Simulation summary

## K3LaF6 in P-3m1
r2SCAN results
volume: 18 Å^3/atom

## Ba<sub>2</sub>Na<sub>2</sub>O<sub>12</sub>W<sub>3</sub> in P1, triclinic
r2SCAN results
volume: 18 Å^3/atom

## NaPd2Zn3 in P6/mmm
r2SCAN results
volume: 17 Å^3/atom

## NaNbS<sub>2</sub> in P6<sub>3</sub>/mmc, hexagonal
HSE06+D3 results
volume: 17 Å^3/atom
expt.: volume 17.81 Å³/atom (diffraction)

## K2HfF6 in Cmcm
r2SCAN results
volume: 14 Å^3/atom

## CRhTh in P4<sub>2</sub>/mmc, tetragonal
r2SCAN results
volume: 18 Å^3/atom

## AlBaLaO<sub>4</sub> in P4/mmm, tetragonal
r2SCAN results
volume: 14 Å^3/atom

## CaO<sub>3</sub>V in P-1, triclinic
r2SCAN+U results
volume: 11 Å^3/atom

## CCr<sub>2</sub>N in P-6m2, hexagonal
PBE results
volume: 8 Å^3/atom

## Al<sub>2</sub>Sc in P6<sub>3</sub>/mmc, hexagonal
r2SCAN results
volume: 18 Å^3/atom

## V3CN in C2/m
r2SCAN results
volume: 10 Å^3/atom

## EuMnSi in P4/nmm
r2SCAN results
volume: 22 Å^3/atom

## AsCeRh in P6<sub>3</sub>mc, hexagonal
r2SCAN results
volume: 20 Å^3/atom
expt.: AsCeRh (Pnma): volume 19.92 Å³/atom (diffraction)

## rutile-type ZrO2 in P42/mnm
HSE06 results
volume: 13 Å^3/atom
expt.: ZrO2 (P21/c): volume 11.74 Å³/atom (diffraction)

## Co<sub>4</sub>CuO<sub>5</sub> in C2/m, monoclinic
r2SCAN+U results
volume: 10 Å^3/atom

## NaSb<sub>3</sub>Zn<sub>4</sub> in P6<sub>3</sub>/mmc, hexagonal
r2SCAN+rVV10 results
volume: 24 Å^3/atom
expt.: volume 24.94 Å³/atom (295 K, diffraction)